Calculated properties

ordered PtSe1.5Te0.5 (P2/m, monoclinic) by r²SCAN+rVV10 => density of states within about 0.4 eV of the Fermi energy 0.282 states/eV per atom
silicon (Si) by vdW-DF2 => calculated largest spacing between adjacent energy levels near the Fermi level 0.874 eV, calculated highest occupied to lowest unoccupied eigenvalue gap 0.874 eV; vs lab value: band gap 1.17 eV (diamond cubic, 0 K, literature experimental gap versus temperature)
vanadium ditelluride (VTe2) (R3m, rhombohedral), atomically thin sheet, 4-layer slab by LDA => density of states within about 0.2 eV of the Fermi energy 0.749 states/eV per atom, DOS spin polarization near E_F -9.47 %, largest single-site spin moment (m_max) 0.655 μB
(11-20) SrAg2Zn surface (R3m, rhombohedral), 4.5-Å-thick slab by r2SCAN => work function Φ 3.48 eV
V3B4 (Immm), (010) surface, 7.5 Å film by r2SCAN => work function Φ 4.68 eV
CuInHf2O6 (R3, rhombohedral), neutral hafnium vacancy (site 1 of 2), 40-atom cell, chemical potentials of the pure elements by rVV10 (remark: doubtful: a missing or small moment may come from starting with too little spin, or none) => formation energy 9.30 eV
W4Mo3 (C2/m), neutral W vacancy (next to 3 Mo and 5 W), 28-atom cell by r2SCAN => density of states within about 0.4 eV of the Fermi energy 0.502 states/eV per atom
LaAuGa5 (P4/mmm, tetragonal), neutral gold vacancy, 28-atom host supercell by r2SCAN => average outward displacement of the defect's nearest neighbors -0.263 Å, greatest distance moved by any host atom 0.263 Å
La3CoBi (I4/mcm, tetragonal) by r²SCAN+SOC => density of states within about 0.4 eV of the Fermi energy 0.657 states/eV per atom
NdRhSi3 (I4mm), (100) surface, 4.2 Å film by PBEsol+DMFT => long-time d-shell moment in the paramagnet (maximum over sites) 0.062 μB, max. d-shell μ_inst 1.154 μB, quasiparticle mass renormalization 1.035
MgRuIrGe (F-43m), neutral Ru-on-Ir antisite, 32-atom cell by M11-L => density of states within about 0.4 eV of the Fermi energy 0.392 states/eV per atom
MgAg8In2 (C2/m, monoclinic) by LDA => density of states within about 0.4 eV of the Fermi energy 0.277 states/eV per atom
CaV4O8 (P1, triclinic), neutral native oxygen interstitial, 26-atom cell, chemical potentials of the pure elements by mBEEF (remark: doubtful: it includes the strain energy of another functional's geometry) => formation energy -0.78 eV
Sb2STe2, neutral sulfur vacancy (6-fold site) in a sheet, 40-atom host supercell by HSE06 (remark: doubtful: the cells may differ in a second way, such as a distortion that only some of them made, so their differences needn't come from the stated change) => ionization potential 5.64 eV
VZn7 (Fm-3m, cubic), neutral zinc vacancy (next to 12 Zn), 32-atom host supercell by HISS => density of states within about 0.4 eV of the Fermi energy 0.290 states/eV per atom, DOS spin polarization near E_F -12.36 %, net spin magnetic moment per cell 11.6 μB, largest single-site spin moment (m_max) 2.712 μB
RuIr2Co (P4/mmm, tetragonal) by r2SCAN (remark: doubtful) => B_0 309 GPa